Crystal; Space group; Case; Method; Calculated electronic band gap [eV]; lab value
tetragonal CaGePdSi₂; I4mm; -; HSE06; 0.00; -
monoclinic ClCs₅F₄; C2/m; -; r²SCAN+D4; 5.84; -
tetragonal Cd₂Cl₂F₄InTl; I4mm; P = 2 GPa; evGW0@PBEsol; 3.48; -
monoclinic Ga2S3; Cc; -1.5% uniaxial strain along [010]; LDA; 1.54; unstrained Ga2S3 (Cc): band gap = 2.8 eV
cubic Ru₂SiZr; Fm3̄m; -; LDA; 0.20; -
tetragonal AgNaS; P4/nmm; -; AM05; 0.31; -
tetragonal AgAu₂W; P4/mmm; -; r²SCAN+SOC; 0.00; -
trigonal AlN₂Sc; P3m1; -; HSE06; 4.30; -
1T-vanadium diselenide; -; -; LDA (VWN); 0.00; -
orthorhombic AuCsTe₂Zn; Cmme; -; r2SCAN; 1.72; -
hexagonal yttrium oxysulphide (Y₂O₂S); P6₃/mmc; -; sX-LDA; 3.49; Y2O2S (P-3m1): band gap = 4.8 eV
trigonal Br₆CsLiTe; P312; -; PBEsol+D3; 2.53; -